DFT results

In experiments on CaSO4 (Cmcm), a = 6.992, b = 6.24, c = 6.999 Å (diffraction, on the paper's own axes). In experiments on unstrained CaSO4 (anhydrite, Cmcm), the density is 3 g/cm³ (from specific gravity). When anhydrite (calcium sulfate) (uniaxial strain ε = -0.8% along [100]) is calculated with r2SCAN, the lattice constant a is 6.942 Å, the lattice constant b is 6.220 Å, the lattice constant c is 7.009 Å, the density is 2.987 g/cm³, the mean distance to the nearest neighbour is 1.620 Å and the shortest distance from S to its first shell of neighbours is 1.474 Å.
When SnZnS₂ (P-6m2) (pressure: 0.5 GPa) is calculated with rev-vdW-DF2, the lattice constant a is 3.821 Å, the lattice constant c is 16.84 Å, the density is 3.871 g/cm³, the mean distance to the nearest neighbour is 2.436 Å, the shortest distance from S to its first shell of neighbours is 2.237 Å and the longest distance from S to its first shell of neighbours is 2.738 Å.
When In2AlNAs2 (P3m1) (at 4.5 GPa) is calculated with PBE, the lattice constant a is 3.835 Å, the lattice constant c is 9.965 Å, the density is 5.502 g/cm³ and the mean distance to the nearest neighbour is 2.343 Å.
When In₂Ga₂SeTe₃ (Fmm2) ((001) in-plane biaxial strain of -0.75%) is calculated with LDA, the lattice constant a is 6.446 Å, the lattice constant b is 11.27 Å, the lattice constant c is 11.54 Å, the density is 6.579 g/cm³, the mean distance to the nearest neighbour is 2.703 Å and the shortest distance from Ga to its first shell of neighbours is 2.432 Å.
When Pt₃Ni₃Al₂ (Pmmm) ((001) in-plane biaxial strain of +1.6%) is calculated with PBE, the lattice constant a is 3.700 Å, the lattice constant b is 3.899 Å, the lattice constant c is 7.451 Å, the density is 12.60 g/cm³, the mean distance to the nearest neighbour is 2.591 Å and the shortest distance from Al to its first shell of neighbours is 2.561 Å.
Measurements on Nb2CIn (P63/mmc) find a = 3.17 Å (MAX phase) and a density of 8.3 g/cm³ (theoretical density from lattice parameters). When Nb₂CIn MAX phase is calculated with r2SCAN, the lattice constant a is 3.182 Å, the lattice constant c is 14.45 Å, the density is 8.195 g/cm³ and the mean distance to the nearest neighbour is 2.402 Å.
We ran rev-vdW-DF2 on W₂Mo₂SeTe₇ (Pm) and found that its lattice constant a is 6.296 Å, its lattice constant b is 3.461 Å, its lattice constant c is 14.03 Å, its density is 8.343 g/cm³, its mean distance to the nearest neighbour is 2.707 Å and its β of the conventional cell is 94.45 °.
Experimentally, Sr2BN2Br (R-3m) has a = 4.117 Å (powder X-ray diffraction). Experimentally, Sr2BN2Br (trigonal) has a density of 3.77 g/cm³ (X-ray density). When Sr2BN2Br (R-3m) is calculated with PBEsol, the lattice constant a is 4.085 Å, the lattice constant c is 26.44 Å, the density is 3.832 g/cm³, the mean distance to the nearest neighbour is 2.048 Å, the shortest distance from Br to its first shell of neighbours is 3.255 Å and the longest distance from Br to its first shell of neighbours is 3.255 Å.
As measured, unstrained MoTe2 (2H, P63/mmc) has a = 3.519, c = 13.964 Å (slightly Te-deficient, MoTe2-x with x 0.01-0.1). As measured, unstrained MoTe2 (P63/mmc) has a density of 7.7 g/cm³. When alpha-molybdenum ditelluride ((0001) in-plane biaxial strain of +0.75%) is calculated with rev-vdW-DF2, the lattice constant a is 3.561 Å, the lattice constant c is 14.01 Å, the density is 7.581 g/cm³, the mean distance to the nearest neighbour is 2.736 Å, the shortest distance from Mo to its first shell of neighbours is 2.736 Å and the longest distance from Mo to its first shell of neighbours is 2.736 Å.
When LiRuN (P6₃mc) ((0001) in-plane biaxial strain of +0.8%) is calculated with PBEsol, the lattice constant a is 3.187 Å, the lattice constant c is 8.508 Å, the density is 5.414 g/cm³, the mean distance to the nearest neighbour is 2.065 Å, the shortest distance from Li to its first shell of neighbours is 2.411 Å and the longest distance from Li to its first shell of neighbours is 2.411 Å.
We ran PBE on IrPtSi₂ (P2₁/m) and found that its lattice constant a is 5.472 Å, its lattice constant b is 3.582 Å, its lattice constant c is 6.095 Å, its density is 12.33 g/cm³, its mean distance to the nearest neighbour is 2.423 Å and its β of the conventional cell is 90.72 °.
When Sr2ZrRuO6 (C2/m) (-0.75% uniaxial strain along [100]) is calculated with PBEsol, the lattice constant a is 9.696 Å, the lattice constant b is 5.652 Å, the lattice constant c is 5.686 Å, the density is 6.033 g/cm³, the mean distance to the nearest neighbour is 2.094 Å and the shortest distance from Ru to its first shell of neighbours is 1.969 Å.
We ran PBE+D3(BJ) on HAsTe₃ (R-3) (pressure: 2 GPa) and found that its lattice constant a is 7.112 Å, its lattice constant c is 14.98 Å, its density is 6.965 g/cm³, its mean distance to the nearest neighbour is 2.354 Å, its shortest distance from As to its first shell of neighbours is 2.852 Å and its longest distance from As to its first shell of neighbours is 2.908 Å.
We ran PBE on La₆Mn₆Si₁₇ (I-43m) and found that its lattice constant a is 10.67 Å.
Experimentally, unstrained Bi2TeI (R-3m) has a = 4.38 Å (XRD). We ran PBE+D3(BJ) on Bi₂TeI (R-3m) ((0001) in-plane biaxial strain of -1.2%) and found that its lattice constant a is 4.342 Å, its lattice constant c is 53.33 Å, its density is 7.694 g/cm³, its mean distance to the nearest neighbour is 3.098 Å, its shortest distance from Bi to its first shell of neighbours is 3.033 Å and its longest distance from Bi to its first shell of neighbours is 3.271 Å.
We ran PBE on Ga3AlO6 (Cm) (+3% biaxial strain in the (001) plane) and found that its lattice constant a is 12.68 Å, its lattice constant b is 3.131 Å, its lattice constant c is 5.764 Å, its density is 4.980 g/cm³, its mean distance to the nearest neighbour is 1.895 Å and its shortest distance from O to its first shell of neighbours is 1.859 Å.
We ran PBE on LaTiSO₆ (P312) and found that its lattice constant a is 5.028 Å, its lattice constant c is 5.126 Å, its density is 4.658 g/cm³ and its mean distance to the nearest neighbour is 1.875 Å.
When AlB₃N₄ (Pmm2) (pressure: 6 GPa) is calculated with rev-vdW-DF2, the lattice constant a is 2.613 Å, the lattice constant b is 5.680 Å, the lattice constant c is 9.350 Å, the density is 2.763 g/cm³, the mean distance to the nearest neighbour is 1.475 Å and the shortest distance from B to its first shell of neighbours is 1.410 Å.
When unstrained PtSe2 (CdI2 type (C6), P-3m1) is measured, a = 3.72, c = 5.06 Å. When unstrained PtSe2 (P-3m1) is measured, the density is 9.53 g/cm³. We ran PBE+D3(BJ) on 1T-PtSe2 (P-3m1) (+2.4% biaxial strain in the (0001) plane) and found that its lattice constant a is 3.862 Å, its lattice constant c is 4.658 Å, its density is 9.742 g/cm³, its mean distance to the nearest neighbour is 2.548 Å, its shortest distance from Pt to its first shell of neighbours is 2.548 Å and its longest distance from Pt to its first shell of neighbours is 2.548 Å.
We ran PBE on CoPtGeSi (Pm) (-0.75% biaxial strain in the (001) plane) and found that its lattice constant a is 5.326 Å, its lattice constant b is 3.502 Å, its lattice constant c is 6.107 Å, its density is 10.34 g/cm³, its mean distance to the nearest neighbour is 2.379 Å and its shortest distance from Ge to its first shell of neighbours is 2.379 Å.
We ran PBE on KRbCd2O3 (R-3m) (at 1 GPa) and found that its lattice constant a is 6.767 Å, its lattice constant c is 14.33 Å, its density is 3.484 g/cm³, its mean distance to the nearest neighbour is 2.414 Å, its shortest distance from K to its first shell of neighbours is 3.384 Å and its longest distance from K to its first shell of neighbours is 3.384 Å.
When RuFe₃Si₄ (R3) is calculated with PBEsol, the lattice constant a is 6.342 Å, the lattice constant c is 7.791 Å, the density is 6.994 g/cm³ and the mean distance to the nearest neighbour is 2.286 Å.
When SrTaP₂Cl (Ima2) ((001) in-plane biaxial strain of +3.6%) is calculated with PBEsol, the lattice constant a is 10.10 Å, the lattice constant b is 7.190 Å, the lattice constant c is 6.388 Å, the density is 5.238 g/cm³, the mean distance to the nearest neighbour is 2.530 Å and the shortest distance from Sr to its first shell of neighbours is 2.964 Å.
When Zn₂InAl₃O₈ (R-3m) is calculated with r2SCAN, the lattice constant a is 5.787 Å, the lattice constant c is 14.83 Å, the density is 5.263 g/cm³, the mean distance to the nearest neighbour is 1.943 Å, the shortest distance from Zn to its first shell of neighbours is 1.971 Å and the longest distance from Zn to its first shell of neighbours is 2.049 Å.